WTaCaC [Amm2, orthorhombic]; DFT-r2SCAN; average volume per atom 19.4 Å^3/atom
W5Nb3Mg2 [Cmme, orthorhombic]; DFT-r2SCAN; average volume per atom 17.3 Å^3/atom
Sr3As2 [Pnma, orthorhombic]; DFT-r2SCAN; average volume per atom 32.4 Å^3/atom
Al2GeS [I-42d]; HSEsol; average volume per atom 21.5 Å^3/atom
Mg2S2O4 [Pna21, orthorhombic]; DFT-r2SCAN; average volume per atom 15.9 Å^3/atom
Fe3Si4O12 [P-1, triclinic]; r2SCAN+U+rVV10; average volume per atom 11.8 Å^3/atom
GaGeF7 [P42/mmc]; r2SCAN+rVV10; average volume per atom 15.6 Å^3/atom
Be3N2 [Ia-3, cubic]; DFT-r2SCAN; average volume per atom 6.7 Å^3/atom [observed: volume 6.75 Å³/atom (diffraction)]